[GGA-PBE] Ga2AlAs2P (space group I-4m2): electron effective mass m* = 0.07 m_e
[AM05] GeSi2 (space group Cm): reciprocal of the direction-averaged inverse hole effective mass = 0.179 m_e
[GGA-PBEsol] SrPbTi2O6 (strontium lead titanium oxide) (space group Amm2): theoretical min. direct gap = 1.689 eV
[DFT-LDA] W2Rh3Co3 intermetallic (space group Amm2) (remark: doubtful): cell volume per atom = 12.4 A^3/atom
[GGA-PBEsol] CaPd2P2 (calcium palladium phosphide) (space group I4/mmm), biaxial ε_∥ = +2%, (001) plane (remark: without LO-TO splitting): highest-frequency Γ mode without LO–TO splitting = 439 cm-1
[HSEsol] Pb2ZrTiO6 (lead zirconium titanium oxide) (space group Pmm2), biaxial ε_∥ = +1.5%, (010) plane: theoretical min. direct gap = 3.595 eV
[mBJ] BaY2Ta2O9 (space group I4/mmm), at 4 GPa: electron effective mass m* = 0.54 m_e
[DFT-LDA] Ge3Si7 (space group Cm), [001]–[010] shear strain: +1.5%: mean nearest-neighbour (NN) spacing = 2.347 angstrom, shortest Si–X distance (X in the first shell) = 2.336 angstrom, longest Si–neighbour distance in the first coordination sphere = 2.382 angstrom
[GGA-PBEsol] Al2PAs (space group R3m): electron effective mass m* = 0.31 m_e
[GGA-PBEsol] GdPd3 (space group Pm-3m), -0.8% biaxial strain in the (110) plane: net magnetic moment μ = 1.78 Bohr magnetons per atom [measured: unstrained GdPd3 (cubic AuCu3 type, Pm-3m): saturation moment per atom = 1.75 μB (1.8 K, isothermal magnetisation)]
[WC] cubic KNbO3: theoretical band gap E_g = 1.46 eV
[PET-OMat-S (machine-learned potential)] FeSi (iron silicide) (space group C2/m): cell volume per atom = 12.1 A^3/atom
[MACE-MPA-0 (machine-learned potential)] HfOS (space group P213): cell volume per atom = 15.3 A^3/atom
[B3LYP] K4ZnP2 (potassium zinc phosphide) (space group R-3m), biaxial ε_∥ = +4.5%, (0001) plane: theoretical min. direct gap = 2.004 eV
[rev-vdW-DF2] Ge2Pb3C3Sn2 (space group P3m1): theoretical band gap E_g = 0.00 eV
[GGA-PBEsol] Ni3Cu3Al2 intermetallic (space group P-4m2), biaxial ε_∥ = -0.5%, (110) plane: cell parameter a = 3.652 angstrom, lattice parameter c = 6.784 angstrom, ρ_calc = 7.723 g/cc, mean nearest-neighbour (NN) spacing = 2.475 angstrom, shortest Ni–X distance (X in the first shell) = 2.458 angstrom, longest Ni–neighbour distance in the first coordination sphere = 2.594 angstrom
[WC] Sr2TiNbO6 (strontium titanium niobium oxide) (space group P4/mmm), biaxial ε_∥ = +0.5%, (001) plane: theoretical band gap E_g = 0.00 eV
[GGA-PBE] Mg3CdHgSSe4 (space group Pm), -1.2% biaxial strain in the (001) plane: reciprocal of the direction-averaged inverse hole effective mass = 0.294 m_e
[rev-vdW-DF2] PbWSe4 (space group P2/m): ΔE_f = -0.23 eV/atom
[MACE-MPA-0 (machine-learned potential)] InBSb2 (space group R3m): lowest zone-centre optic mode frequency (negative when imaginary) = 52.98 cm-1
[vdW-DF-cx] MgZn2O3 (magnesium zinc oxide) (space group P3m1), biaxial ε_∥ = +1.5%, (0001) plane: theoretical band gap E_g = 1.37 eV [measured: MgZn2O3 (alloy, P63mc): band gap = 3.99 eV (film, optical transmission)]
[r2SCAN meta-GGA] zinc-blende ZnSe: cell volume per atom = 22.5 A^3/atom [measured: volume = 22.76 Å³/atom (diffraction)]
[GGA-PBE] InCu2AuSn2 intermetallic (space group I4mm): cell volume per atom = 20.3 A^3/atom
[r²SCAN+D3(BJ)] YSc2GaN4 (space group I4/mmm) (remark: doubtful): average ε_∞ = 9.078, mean long-wavelength refractive index = 3.013
[r2SCAN meta-GGA] Pb4Zr2Sb2O13 (space group Imm2), -1.2% uniaxial strain along [100]: cell parameter a = 7.454 angstrom, lattice constant b = 7.596 angstrom, lattice parameter c = 10.75 angstrom, ρ_calc = 7.983 g/cc, mean nearest-neighbour (NN) spacing = 2.076 angstrom, shortest O–X distance (X in the first shell) = 1.970 angstrom
[DFT-LDA] In2SeS (space group R3m) (remark: without LO-TO splitting): highest-frequency Γ mode without LO–TO splitting = 274 cm-1
[GGA-PBE] Pb3Si3N8 (space group P-6): ρ_calc = 6.841 g/cc, mean nearest-neighbour (NN) spacing = 1.865 angstrom, cell parameter a = 8.443 angstrom, lattice parameter c = 3.216 angstrom, mean distance between the lead site and the 4 closest atoms = 2.160 angstrom
[revPBE] ZrSnTe4, sheet: work function = 5.19 eV
[GGA-PBEsol] Zr3O (zirconium oxide) (space group P6322), -1% strain applied along the [11-20] axis: electronic density of states near the Fermi level (within about 0.2 eV) = 0.705 states/eV per atom, strain energy = 0.804 meV per atom, σ_uniaxial (tensile > 0) = -1.377 GPa
[GGA-PBEsol] CuGaO2 (copper gallium oxide) (space group Pna21), biaxial ε_∥ = -1%, (100) plane: lowest zone-centre optic mode frequency (negative when imaginary) = 57.65 cm-1
[rigid-ion Morse (force field)] tetragonal ZrO2, biaxial ε_∥ = -2.4%, (110) plane (remark: doubtful): cell volume per atom = 10.6 A^3/atom [measured: unstrained ZrO2 (P42/nmc): volume = 11.13 Å³/atom (diffraction)]
[HSE06 hybrid DFT] Zr2WHfSe8 (zirconium tungsten hafnium selenide), 2D form (remark: doubtful: this k-mesh is coarse for a metal): work function = 5.22 eV